Computed values

compound  space group  case  lab value  functional  result
monoclinic Na2InAlSn4  Cc, no. 9  -  -  HSE06  theoretical minimum direct energy gap 0.85 eV
hexagonal ScGaO3  P6_3/mmc, no. 194  -  -  HSE06  theoretical minimum direct energy gap 4.80 eV; bandgap calculated with spin–orbit coupling (SOC) 4.70 eV; density 4.92 g/cm^3; signed distance to the hull of all other phases (positive above) 12 meV/atom
Ca2Mg(CO3)3  C2  -  -  r2SCAN  theoretical minimum direct energy gap 5.70 eV
trigonal Y2ScN3  P-3m1, no. 164  -  -  HSE06  theoretical minimum direct energy gap 1.64 eV
tetragonal MgGa2GeN4  I-42m, no. 121  -  -  HSE06  theoretical minimum direct energy gap 3.43 eV
monoclinic Na3Li3Lu4O9  Cm, no. 8  -  -  HSE06  theoretical minimum direct energy gap 4.71 eV; density 6.32 g/cm^3; signed distance to the hull of all other phases (positive above) 49 meV/atom
monoclinic Li2SrPbV2O8  Pc, no. 7  -  -  r2SCAN  theoretical minimum direct energy gap 3.59 eV
TlBiSe2  R-3m  -  -  HSE06  theoretical minimum direct energy gap 0.50 eV
trigonal caesium selenite  P-3m1, no. 164  -  -  r2SCAN  theoretical minimum direct energy gap 4.72 eV
cubic BeCo2S4  Fd-3m, no. 227  -  -  HSE06  theoretical minimum direct energy gap 2.19 eV
monoclinic Lu2CuFeO6  P2_1/c, no. 14  -  -  r2SCAN+U  theoretical minimum direct energy gap 0.30 eV; bandgap calculated with spin–orbit coupling (SOC) 0.29 eV
tetragonal MgCd2Sb2  P4_2/nmc, no. 137  -  -  HSE06  theoretical minimum direct energy gap 0.55 eV
β-germanium(IV) selenide  P2_1/c, no. 14  -  band gap 2.5 eV (crystalline), density 4.39 g/cm³ (layered, α-GeS2 type)  HSE06+D3  theoretical minimum direct energy gap 2.44 eV; bandgap calculated with spin–orbit coupling (SOC) 2.35 eV; density 4.61 g/cm^3; signed distance to the hull of all other phases (positive above) 17 meV/atom
cubic In2Ti2O7  Fd-3m, no. 227  -  -  r2SCANh  theoretical minimum direct energy gap 2.10 eV; bandgap calculated with spin–orbit coupling (SOC) 1.91 eV; density 5.97 g/cm^3; signed distance to the hull of all other phases (positive above) 111 meV/atom
monoclinic HgCd3Sb4AsP3  P2_1, no. 4  -  -  HSE06  theoretical minimum direct energy gap 1.04 eV; density 5.58 g/cm^3
orthorhombic Ba2PbTiO6  Amm2, no. 38  -  -  HSE06  theoretical minimum direct energy gap 2.43 eV
orthorhombic Ca2PtO4  Pbam, no. 55  -  -  HSE06  theoretical minimum direct energy gap 3.16 eV
α-tungstia  P4/ncc, no. 130  -  WO3 (P21/c): smallest direct gap 3.5 eV (direct optical gap, photoelectrochemical)  r2SCAN+U  theoretical minimum direct energy gap 1.80 eV
orthorhombic KNaAl2Bi2Sb6  Pmn2_1, no. 31  -  -  HSE06  theoretical minimum direct energy gap 0.66 eV
CaThV2O8  I-4  -  -  r2SCAN+U  theoretical minimum direct energy gap 3.37 eV
orthorhombic gallium orthotantalate  Cmmm, no. 65  no spin  -  r2SCAN  theoretical minimum direct energy gap 3.09 eV
monoclinic Ag5Mn4Ga5CrTe15  Cm, no. 8  -  -  r2SCAN  theoretical minimum direct energy gap 0.40 eV
orthorhombic magnesium germanium nitride  -  -  MgGeN2 (Pna21): band gap 4.28 eV (film, optical transmittance)  HSE06  theoretical minimum direct energy gap 4.14 eV; bandgap calculated with spin–orbit coupling (SOC) 4.14 eV
rhombohedral BeAl2Ta2O9  R-3c, no. 167  -  -  HSE06  theoretical minimum direct energy gap 5.62 eV; bandgap calculated with spin–orbit coupling (SOC) 5.25 eV; density 7.04 g/cm^3; signed distance to the hull of all other phases (positive above) 69 meV/atom